DFT results

HSE06 run on Mn3WO6 in R-3, -1% uniaxial strain along [11-20] (remark: not the ground state) finished: largest local spin magnetic moment μ_spin = 4.562 μB [lab value: unstrained Mn3WO6 (Ni3TeO6-type, R3): ordered moment = 4.4 μB (for Mn, 5 K, neutron powder diffraction)]
LDA+U run on La2NiO4 in No. 139, ε = +4.5% along [001], all other strain components zero (remark: not the ground state) finished: largest local spin magnetic moment μ_spin = 1.778 μB [lab value: unstrained La2NiO4 (P42/ncm): ordered moment = 1.7 μB (for Ni, roughly)]
HSE06 run on HNiOCl in No. 8, collinear up-up-down state finished: largest local spin magnetic moment μ_spin = 1.684 μB, energy measured from the state obtained with initially parallel spins = 3.239 meV per Ni atom
HSE06 run on CsTiI3 in No. 194, biaxial ε_∥ = +1%, (10-10) plane finished: largest local spin magnetic moment μ_spin = 1.544 μB
DD-r2SCANH run on CaMnTeSO8 in P3m1, on the lattice of CaMgTeSO8 finished: largest local spin magnetic moment μ_spin = 4.614 μB
HSE06 run on Fe5Ir in No. 38, [100], [001] shear strain component = +0.75% (remark: doubtful) finished: largest local spin magnetic moment μ_spin = 3.039 μB
LDA run on FeIr2 in No. 164, collinear up-up-down state finished: largest local spin magnetic moment μ_spin = 2.053 μB
SCAN+rVV10 run on C8H12Cl4N4O2V2 in No. 2, pressure: 2 GPa finished: largest local spin magnetic moment μ_spin = 1.003 μB
r2SCAN run on Ba2ScVO6 in No. 225 finished: largest local spin magnetic moment μ_spin = 0.000 μB
r2SCAN run on rhenium oxytetrafluoride in No. 15 finished: largest local spin magnetic moment μ_spin = 0.439 μB
LDA+SOC run on oxygen in No. 136 finished: largest local spin magnetic moment μ_spin = 0.802 μB, maximum absolute local orbital moment = 0.001 μB
MS-B86bl run on lithium hexafluoromolybdate(IV) in No. 149 finished: largest local spin magnetic moment μ_spin = 1.708 μB
r2SCAN run on Ba3HfMn2O9 in P-3m1, +3% shear strain between [0001] and [11-20] finished: largest local spin magnetic moment μ_spin = 2.761 μB, total energy per atom referenced to zero strain = 3.969 meV per atom, shear stress component = 3.346 GPa
HSE06 run on Ca3Fe2O5F2 in No. 139 finished: largest local spin magnetic moment μ_spin = 4.244 μB
PBEsol run on Ta2MoPd9 in No. 123, +3.6% biaxial strain in (001), no Poisson relaxation (remark: doubtful) finished: largest local spin magnetic moment μ_spin = 2.414 μB, total energy per atom referenced to zero strain = 51.37 meV per atom
MS-PBEl run on lithium nickel oxide in No. 15 finished: largest local spin magnetic moment μ_spin = 0.831 μB
HSE06 run on AmOI, 2D sheet finished: largest local spin magnetic moment μ_spin = 5.424 μB
r2SCAN+D3(BJ) run on IrSeSO8 in Cm finished: largest local spin magnetic moment μ_spin = 0.662 μB
HSE06 run on Co2ScO6 in P-31m, on the lattice of Co2BiO6 finished: largest local spin magnetic moment μ_spin = 0.369 μB
PBE+U run on Fe2As2O7 in C2/m finished: largest local spin magnetic moment μ_spin = 3.750 μB
LDA+U run on cobalt niobate in No. 12 finished: largest local spin magnetic moment μ_spin = 2.678 μB
LDA+U run on Na2UF6 in Immm finished: largest local spin magnetic moment μ_spin = 1.649 μB
PBEsol+SOC run on spinel nickel germanate finished: largest local spin magnetic moment μ_spin = 1.544 μB, maximum absolute local orbital moment = 0.144 μB [lab value: ordered moment = 2.2 μB (spinel, for Ni, neutron diffraction)]
HISS run on LuFeNO in No. 123, ferromagnetic alignment finished: largest local spin magnetic moment μ_spin = 3.570 μB